Computed values

Task: estimate the PET-OMAD-S+D3(BJ) (machine-learned potential) result for MoSTe (space group R3m, no. 160) ((0001) biaxial strain, ε = +2%).
Answer: mean atomic volume 19.6 A^3/atom

Q: What does r2SCAN give for Ca6Se3O2 (space group C2/m, no. 12) ((001) biaxial strain, ε = +0.5%) (remark: without LO-TO splitting)?
A: The ω_max(Γ) is 307 1/cm.

Task: estimate the HSE06 result for alpha-BeO ([11-20]–[0001] shear strain: +1.8%).
Answer: calculated E_g^dir 9.498 eV
Experiment gives unstrained BeO (P63mc) a band gap of 10.6 eV.

Task: estimate the PBEsol result for YNi4Ga (space group Cmmm, no. 65) (remark: without LO-TO splitting).
Answer: ω_max(Γ) 321 1/cm

Task: estimate the HSE06 result for CdZn4O5 (space group R3m) (+3% biaxial strain in the (0001) plane).
Answer: lowest optical-branch frequency at the BZ center (negative for an imaginary mode) 46.01 1/cm

Task: estimate the PET-OMat-S (machine-learned potential) result for LaTi2InC (space group P4/mmm, no. 123).
Answer: G_H 51.08 GPa, Young's modulus (Voigt–Reuss–Hill average) 130.1 GPa, elastic stiffness coefficient c11 189.6 GPa, elastic stiffness coefficient c12 96.41 GPa, elastic stiffness coefficient c13 26.97 GPa and elastic stiffness coefficient c33 188.3 GPa

Task: estimate the r2SCAN result for CuPS3 (space group P42/mnm, no. 136).
Answer: static dielectric constant 8.4

Task: estimate the PBEsol result for Nb2Cu (space group I4/mcm, no. 140) (remark: without LO-TO splitting).
Answer: ω_max(Γ) 312 1/cm

Task: estimate the PBEsol+SOC result for VAu4 (space group C2/m).
Answer: magnetic moment per atom 0.00 μB per atom
As measured, VAu4 (I4/m) has a saturation moment per atom of 0.2 μB (approximate, one of several experimental values).

Q: What does PET-MAD-S 1.6 (machine-learned potential) give for Cs3TlF4 (space group R3m, no. 160) (remark: without LO-TO splitting)?
A: The ω_max(Γ) is 226 1/cm.

Task: estimate the optPBE-vdW result for L10 NiFe (space group P4/mmm, no. 123) (-3% [100] uniaxial strain) (remark: without LO-TO splitting).
Answer: ω_max(Γ) 282 1/cm

Task: estimate the MACE-MPA-0 (machine-learned potential) result for C3Si2 (space group I41/amd).
Answer: formation energy from the elements 0.46 eV/atom

Q: What does HSE06 give for Na2LiBi (space group P63/mmc, no. 194)?
A: The formation energy from the elements is -0.52 eV/atom.

Q: What does GFN1-xTB (tight binding) give for InAlP2 (space group P3m1, no. 156) (-0.75% [0001] uniaxial strain)?
A: The strain energy is 0.493 meV per atom and the uniaxial tensile stress (negative in compression) is -0.888 GPa.

Q: What does HSE06 give for NiSn (space group P63/mmc, no. 194)?
A: The electronic density of states near the Fermi level (within about 0.4 eV) is 0.387 states/eV per atom.

Task: estimate the HSE06 result for Rb2ThCl4IBr (space group Cm, no. 8).
Answer: calculated E_g^dir 5.514 eV

Q: What does PET-OMat-S (machine-learned potential) give for K2SnMg2Te4 (space group C2/m, no. 12)?
A: The lowest optical-branch frequency at the BZ center (negative for an imaginary mode) is 32.59 1/cm.

Task: estimate the MACE-MPA-0 (machine-learned potential) result for LaYRh2 (space group Pm).
Answer: highest Γ-point phonon frequency of the simulation cell 150.3 1/cm and excess enthalpy over a mechanical mixture of Cmcm LaRh and Cmcm YRh 4.324 meV per atom

Task: estimate the r2SCAN+D4 result for Au (+1.5% strain along [111], no Poisson relaxation).
Answer: electronic density of states near the Fermi level (within about 0.2 eV) 0.272 states/eV per atom, Fermi velocity averaged over the Fermi surface 14.20 10⁵ m/s, intraband plasma frequency ω_p (isotropic average) 9.142 eV, ħω_p,ab 9.163 eV, Drude ħω_p (c-axis component) 9.100 eV and ⟨ρλ⟩ (orientational average) 8.486 10⁻¹⁶ Ω m²
When unstrained Au (Fm-3m) is measured, the plasma energy is 8.45 eV (Drude fit to optical data), the plasma energy is 9.03 eV (Drude fit by eye to infrared optical constants) and the plasma energy is 9.1 eV (Drude model parameter).

Task: estimate the SevenNet-0 (machine-learned potential) result for Sr2LuPO6 (space group Fm-3m, no. 225).
Answer: G_H 88.48 GPa, Young's modulus (Voigt–Reuss–Hill average) 228.9 GPa, Poisson's ratio (Voigt–Reuss–Hill average) 0.294, v_L (polycrystal) 6.808 km s⁻¹, v_t (polycrystal) 3.679 km s⁻¹ and θ_D from elastic constants 532.2 K

Q: What does r2SCAN give for Ta4GaC2As (space group P-6m2, no. 187)?
A: The mean atomic volume is 14.2 A^3/atom.

Task: estimate the PET-MAD-S 1.6+D3(BJ) (machine-learned potential) result for chalcopyrite CdGeAs2 (space group I-42d, no. 122) (at p = 2 GPa).
Answer: lowest optical-branch frequency at the BZ center (negative for an imaginary mode) 45.05 1/cm

Task: estimate the LDA result for HgZn2Te3 (space group Imm2, no. 44).
Answer: lowest optical-branch frequency at the BZ center (negative for an imaginary mode) 33.02 1/cm

Q: What does r2SCAN+rVV10 give for Au5Ni (space group P4/mmm, no. 123)?
A: The calculated band-gap energy is 0.00 eV.

Q: What does r2SCAN give for Li5PS (space group P4/mmm, no. 123) (+1.6% [001] uniaxial strain)?
A: The strain averaged over the two transverse directions is -0.371 %.

Task: estimate the r2SCAN+SOC result for TiPdCu (space group I4mm, no. 107) (in the unit cell of HfPdCu).
Answer: calculated band-gap energy 0.00 eV

Task: estimate the PBEsol result for Ta4NbVN6 (space group P-6).
Answer: elastic stiffness coefficient c33 674.4 GPa, elastic stiffness coefficient c44 190.6 GPa, Poisson's ratio (Voigt–Reuss–Hill average) 0.254, v_L (polycrystal) 6.805 km s⁻¹, v_t (polycrystal) 3.906 km s⁻¹ and θ_D from elastic constants 583.0 K

Q: What does HSE06 give for SrAu2In (space group R-3m, no. 166)?
A: The formation energy from the elements is -0.57 eV/atom.

Q: What does HSE06 give for AgMn2GaSe4 (space group I-42m, no. 121) (remark: not the ground state)?
A: The calculated band-gap energy is 1.53 eV.

Task: estimate the HSE06 result for Zn2SnSe3S (space group Cm, no. 8).
Answer: mean atomic volume 25.4 A^3/atom

Q: What does PBEsol give for 2H-ScCuO2 (space group P63/mmc) (+2% uniaxial strain along [0001])?
A: The calculated band-gap energy is 2.27 eV.
Experimentally, unstrained ScCuO2 (phase not stated) has a band gap of 3.5 eV.

Task: estimate the PBEsol result for Zn2SbTe (space group Amm2, no. 38).
Answer: bulk modulus 49 GPa